First-principles data

r2SCAN+D3(BJ) run on C26H10N4 (space group P-1), at 6 GPa finished: volume = 8.5 Å³/atom [measured: C26H10N4 (P-1) at ambient pressure: volume 12.45 Å³/atom (100 K, diffraction)]
HSE06 hybrid DFT run on Ca₂WSeO₈ (space group No. 13), +0.75% [100] uniaxial strain finished: volume = 12.9 Å³/atom